Calculated properties

Within r2SCAN+SOC, Sn₄GeTe₅ (I4) is found to have a spin-splitting energy ΔE (VB) of 130 meV, a spin-splitting parameter α of the valence band of 3.1 eV Å, a spin splitting of the conduction band of 320 meV and a CB spin-splitting coefficient α of 5.8 eV Å.
TlCr(PO₄)₂ (R3̄) was studied in r2SCAN+U, where its density of states at the Fermi level with spin-orbit coupling equals 0.30 per eV per atom.
CsThS₃ (C2/m) was studied in r2SCAN+rVV10, where its mean atoms-in-molecules (AIM) charge on Cs equals 0.81 e, its mean atoms-in-molecules (AIM) charge on Th equals 2.38 e and its mean atoms-in-molecules (AIM) charge on S equals -1.06 e.
Bi₂Ge₃Se₆ (R3m) was studied in HSE06, where its calculated band gap in the presence of spin-orbit coupling equals 0.00 eV.
CoGaCrO₄ (P4₁22) was studied in HSE06, where its calculated electronic band gap equals 4.12 eV.
AgAuTe₂ (C2/m) was studied in r2SCAN+rVV10, where its mean atoms-in-molecules (AIM) charge on Ag equals 0.12 e, its mean atoms-in-molecules (AIM) charge on Au equals -0.19 e and its mean atoms-in-molecules (AIM) charge on Te equals 0.04 e.
Within r2SCAN+U+rVV10, Tl₃Mn₂PdCl₉ (P3̄m1) is found to have a net magnetic moment μ of 0.00 μB/atom.
Within r²SCAN, Sc₅ZrAl₂ (Pbam) is found to have a PDOS(E_F) of scandium 3d orbitals per eV per atom of Sc of 1.04, a PDOS(E_F) of zirconium 4d orbitals per eV per atom of Zr of 1.27 and a PDOS(E_F) of aluminum 3p orbitals per eV per atom of Al of 0.17.
Within r²SCAN, HoPt₂Si₂ (P4/nmm) is found to have a L* of 71, a CIELAB a* of 0.00, a b* coordinate in CIELAB colour space of 7 and a metric chroma C*_ab of 7.
Within r2SCAN+SOC, CuInTeS (Cc) is found to have a Δ_SO of 0.18 eV, a spin-splitting energy ΔE (VB) of 61 meV, a spin-splitting parameter α of the valence band of 1.1 eV Å, a spin splitting of the conduction band of 32 meV and a CB spin-splitting coefficient α of 1.2 eV Å.
Ca₂ScInO₅ (Cmc2₁) was studied in r²SCAN, where its electron effective mass along the a axis equals 0.35 m0, its electron effective mass along b equals 0.42 m0 and its effective mass of electrons along the crystallographic c axis equals 0.51 m0.
W₃MoTe₆Se₂ (P3m1) was studied in r2SCAN+rVV10, where its bulk modulus B_0 equals 43 GPa.
Rb2KUS4 (P2/m) was studied in r2SCAN+rVV10, where its electron density-of-states effective mass equals 17 m0, its conduction-band effective DOS at 300 K equals 1.8e+21 cm^-3, its energy difference from the first conduction band to the next with the same spin equals 0.00 eV, its hole density-of-states effective mass equals 27 m0, its 300 K effective density of valence-band states N_V equals 3.5e+21 cm^-3 and its VB1–VB2 splitting in the spin channel of the VBM equals 0.15 eV.
Sr₂BiSbO₆ (P2₁/c) was studied in r2SCAN shifted to the HSE06 gap+SOC, where its photon energy at which the direct absorption coefficient reaches 1 μm⁻¹ equals 3.56 eV, its calculated absorption onset relative to the band gap equals 0.73 eV, its photon energy at which the direct absorption coefficient reaches 10 μm⁻¹ equals 3.72 eV, its direct-transition absorption coefficient α(589 nm) equals 0.00 per μm and its theoretical maximum power conversion efficiency of a 0.5 μm thick solar cell from direct absorption equals 0.8 %.
Within r2SCAN+U, Rb₂PuO₂F₄ (C2/m) is found to have a hull distance of 0.0 meV atom⁻¹ and a ρ of 5.42 g/cm^3.
K₂V₃MoF₁₂ (R3̄m) was studied in r2SCAN+U, where its atomic volume equals 16.9 Å³/atom.
NaAgMnTe₂ (P3m1) was studied in r2SCAN+rVV10, where its VB1–VB2 splitting in the spin channel of the VBM equals 0.01 eV.
MgMnTiS₄ (Imma) was studied in r²SCAN, where its number of electrons in occupied 3d states per Mn atom equals 5.2, its barycentre of the filled part of the Mn 3d band referenced to the Fermi energy equals -3.20 eV, its number of electrons in occupied 3d states per Ti atom equals 2.5, its barycentre of the filled part of the Ti 3d band referenced to the Fermi energy equals -3.46 eV, its number of electrons in occupied 3p states per S atom equals 5.0 and its barycentre of the filled part of the S 3p band referenced to the Fermi energy equals -3.44 eV.
KCuPdSe₅ (P2₁/m) was studied in r2SCAN shifted to the HSE06 gap, where its calculated absorption onset relative to the band gap equals 0.10 eV, its photon energy at which the direct absorption coefficient reaches 10 μm⁻¹ equals 2.05 eV, its direct-transition absorption coefficient α(589 nm) equals 13 per μm and its theoretical maximum power conversion efficiency of a 0.5 μm thick solar cell from direct absorption equals 23.5 %.
KCuTeSe₃ (P2₁/m) was studied in r2SCAN+rVV10, where its L* equals 72, its CIELAB a* equals -4, its b* coordinate in CIELAB colour space equals 1 and its metric chroma C*_ab equals 4.
Within r²SCAN, HfTiRh (P4/mmm) is found to have a bare intraband plasma frequency ħω_p of 3.81 eV, a minimum principal-axis bare plasma energy ħω_p,min of 3.26 eV, a lowest plasmon frequency of 9.90 eV, an α_s (opaque sample) of 41 %, a fraction of daylight transmitted by a 10-nm-thick film of 17 % and a width of the hyperbolic region of 0.00 eV.
Within r²SCAN, YMn2BC (Cm) is found to have a plasma frequency ω_p of 1.90 eV, a root-mean-square Fermi velocity of 2.45 ×10⁵ m/s, a resistivity–mean free path product (ρλ) of 36.7 ×10⁻¹⁶ Ω m², a lowest plasma frequency ω_p of 1.12 eV, a largest intraband plasma frequency of 2.46 eV and a resistivity × MFP along the best axis of 23.5 ×10⁻¹⁶ Ω m².
Ti₅Sn₃ (P6₃/mcm) was studied in r²SCAN, where its atomic volume equals 19.0 Å³/atom. When it is measured, the volume is 19.13 Å³/atom (diffraction).
Within r²SCAN, KH₃P₂O₆ (P2₁/c) is found to have an electron band mass of 2.30 m0.
Within r²SCAN, NbO₂ (P1̄) is found to have an intensity reflection coefficient at 450 nm of 17 %, an intensity reflection coefficient at 550 nm of 26 %, an intensity reflection coefficient at 633 nm of 26 % and an intensity reflection coefficient at 650 nm of 25 %.
Within r²SCAN, K3Cd2RhO6 (C2/m) is found to have a mean atoms-in-molecules (AIM) charge on K of 0.82 e, a mean atoms-in-molecules (AIM) charge on Cd of 1.23 e, a mean atoms-in-molecules (AIM) charge on Rh of 1.77 e and a mean atoms-in-molecules (AIM) charge on O of -1.12 e.
Au₂O(TeO₃)₂ (Pba2) was studied in r2SCAN+rVV10, where its hole density-of-states effective mass equals 4.6 m0, its 300 K effective density of valence-band states N_V equals 2.5e+20 cm^-3 and its energy separation between the two highest valence bands equals 0.00 eV.
Within r2SCAN+rVV10, C12H8Cl2N2O4S (P-1) is found to have a calculated minimum vertical gap between the valence and conduction bands of 2.30 eV.
Rb3LiMn2Cl9 (P-3m1) was studied in r2SCAN+U+rVV10, where its atomic volume equals 24.3 Å³/atom.
Within r²SCAN, monoclinic CoSb2 (P21/c) is found to have an atomic volume of 20.1 Å³/atom.
Fe₂C₂N₃H₃F₅ (C2/c) was studied in HSE06, where its calculated minimum vertical gap between the valence and conduction bands equals 0.51 eV.
Within r2SCAN+rVV10, Rb₃La₂PuS₆ (C2/m) is found to have a minimum plutonium–sulfur bond distance d_min of 2.83 Å, a minimum lanthanum–sulfur bond distance d_min of 2.90 Å and a minimum rubidium–sulfur bond distance d_min of 3.33 Å.